Computed values

Within HSE06, Ag3Tl2BiO6 [C2/m, no. 12] (+1.6% (100) biaxial strain, out-of-plane dimension fixed) (remark: without LO-TO splitting) is found to have a highest optical phonon frequency at Γ of 520 1/cm.
Ag2TeBr6 [R-3] (on the lattice of Ag2TeCl6) was studied in rVV10 (remark: without LO-TO splitting), where its highest optical phonon frequency at Γ equals 187 1/cm.
Within rigid-ion Morse (force field), pyrite-type SnO2 (remark: without LO-TO splitting) is found to have a highest optical phonon frequency at Γ of 774 1/cm. When SnO2 (rutile, P42/mnm) is measured, the highest zone-centre phonon is 782 cm⁻¹ (single crystal, B2g, Raman active).
Ag2CdZrS4 [I-42m, no. 121] (-0.5% biaxial strain parallel to (100)) was studied in PBEsol (remark: without LO-TO splitting), where its highest optical phonon frequency at Γ equals 358 1/cm.
Pt2AuAl [P4/mmm, no. 123] was studied in optPBE-vdW (remark: without LO-TO splitting), where its highest optical phonon frequency at Γ equals 186 1/cm.
Hf2Ti2Al3 [P6/mmm, no. 191] was studied in HISS (remark: without LO-TO splitting), where its highest optical phonon frequency at Γ equals 479 1/cm.
Ba2AlGeP [P2_1/m, no. 11] was studied in r2SCAN (remark: without LO-TO splitting), where its highest optical phonon frequency at Γ equals 333 1/cm.
Within PBEsol, BaCuGaSi2 [I-4m2] (remark: without LO-TO splitting) is found to have a highest optical phonon frequency at Γ of 365 1/cm.
Within PBEsol, AlB3P2As2 [Cmm2] (remark: without LO-TO splitting) is found to have a highest optical phonon frequency at Γ of 666 1/cm.
Within PBEsol, LaHfNbO6 [P-31c, no. 163] (+1% (0001) biaxial strain, out-of-plane dimension fixed) (remark: without LO-TO splitting) is found to have a highest optical phonon frequency at Γ of 694 1/cm.
Within PET-MAD-S 1.6 (machine-learned potential), BaSiF6 [R-3m] (+3% uniaxial strain along [0001]) (remark: without LO-TO splitting) is found to have a highest optical phonon frequency at Γ of 699 1/cm.
Within SevenNet-0 (machine-learned potential), BaSi2 [P6/mmm, no. 191] (-2% biaxial strain parallel to (11-20)) (remark: without LO-TO splitting) is found to have a highest optical phonon frequency at Γ of 283 1/cm. When BaSi2 (orthorhombic, Pnma) is measured, the highest zone-centre phonon is 486 cm⁻¹ (film, Raman microscopy).
RaPbSO6 [P312, no. 149] was studied in LDA (remark: without LO-TO splitting), where its highest optical phonon frequency at Γ equals 713 1/cm.
zinc-blende ZnS [F-43m] (+2% uniaxial strain along [001], other dimensions held) was studied in r2SCAN+D4 (remark: without LO-TO splitting), where its highest optical phonon frequency at Γ equals 271 1/cm. As measured, unstrained ZnS (F-43m) has a highest zone-centre phonon of 277 cm⁻¹ (Raman scattering at room temperature).
Within PBEsol, YSeO3F [P2_1/m, no. 11] (-0.75% uniaxial deformation along [100]) (remark: without LO-TO splitting) is found to have a highest optical phonon frequency at Γ of 838 1/cm.
NaNbF6 [Fm-3m, no. 225] was studied in N12 (remark: without LO-TO splitting), where its highest optical phonon frequency at Γ equals 689 1/cm.
Within r2SCAN, Ta2AlC MAX phase (+2.4% biaxial strain parallel to (10-10)) (remark: without LO-TO splitting) is found to have a highest optical phonon frequency at Γ of 674 1/cm.
Within HISS, Hf2Sn [I4/mmm, no. 139] (remark: without LO-TO splitting) is found to have a highest optical phonon frequency at Γ of 170 1/cm.
Within PBEsol, Pt7Ni2 [P-31m, no. 162] (at p = 5 GPa) (remark: without LO-TO splitting) is found to have a highest optical phonon frequency at Γ of 225 1/cm.
AgCd2AlTe4 [I-42m, no. 121] (+3% biaxial strain parallel to (001)) was studied in r2SCAN (remark: without LO-TO splitting), where its highest optical phonon frequency at Γ equals 297 1/cm.
Within MACE-MPA-0 (machine-learned potential), Ti2ZnAl [I4/mmm, no. 139] (remark: without LO-TO splitting) is found to have a highest optical phonon frequency at Γ of 301 1/cm.
Within PBEsol, YAuC2 [Amm2] (remark: doubtful: it relaxed to a cell whose proportions differ from the given one's by over 8%; without LO-TO splitting) is found to have a highest optical phonon frequency at Γ of 1296 1/cm.
AgInSe2 [R-3m, no. 166] was studied in PET-OMAD-S (machine-learned potential) (remark: without LO-TO splitting), where its highest optical phonon frequency at Γ equals 158 1/cm. Measurements on AgInSe2 (I-42d) find a highest zone-centre phonon of 219 cm⁻¹ (single crystal, polarised far-infrared reflectivity at room temperature).
Within PBEsol, BaP3 [C2/m, no. 12] (remark: without LO-TO splitting) is found to have a highest optical phonon frequency at Γ of 443 1/cm.